DFT results

Crystal; Space group; System; Method; Remark; Result; expt.
α-cristobalite SiO2; P41212; -; PBE+D3(BJ); -; volume 13.5 Å³ per atom; volume 14.36 Å³/atom (301 K, diffraction)
body-centered cubic molybdenum (111) surface; -; thickness t = 8.1 Å; DFT-r2SCAN; -; density of states within about 0.2 eV of the Fermi level 0.682 states/eV per atom; -
Cs2Na2SiO4; P-1; -; DFT-PBE; -; volume 19.1 Å³ per atom; -
In3AlN4 (11-20) surface; P3m1; thickness t = 6.9 Å; DFT-PBE; -; calculated band gap 0.82 eV; -
orthorhombic lithium gallium sulfide (100) surface; -; thickness t = 16.4 Å; PBE0@PBE; -; calculated band gap 4.37 eV; bulk LiGaS2 (orthorhombic Pna21): band gap 4.15 eV (single crystal, optical absorption)
cotunnite strontium difluoride (001) surface; -; thickness t = 14.8 Å; DFT (LDA); doubtful; calculated band gap 6.95 eV; -
alpha-germanium monoselenide; -; freestanding sheet, number of layers: 5; DFT-HSE06; -; calculated band gap 1.26 eV; GeSe (Pnma): band gap 1.26 eV (nanostructure, 4 layers, diffuse reflectance)
PtGeSb2Te5; P3m1; point defect Sn(Sb) (site 1 of 2), dopant: Sn, 12.5%; rev-vdW-DF2; -; "lattice constant a 4.166 Å; lattice constant c 16.93 Å; mean distance from the doped site to its 6 nearest neighbours 3.146 Å; change in volume per atom 0.464 %"; -
rock-salt LuBi; Fm-3m; (001) surface, 9.3 Å film; revPBE; doubtful; density of states within about 0.2 eV of the Fermi level 0.128 states/eV per atom; -
HgSbTe2; P-6m2; -; DFT-PBE; -; volume 37.6 Å³ per atom; -
ScHO2; Cmc21; freestanding sheet, 1-layer-thick film; DFT-HSE06; -; calculated smallest direct gap 5.265 eV; -
TaRu3; Pm-3m; neutral point defect V(Ta), 32-atom supercell; DFT-PBEsol; -; density of states within about 0.4 eV of the Fermi level 1.142 states/eV per atom; -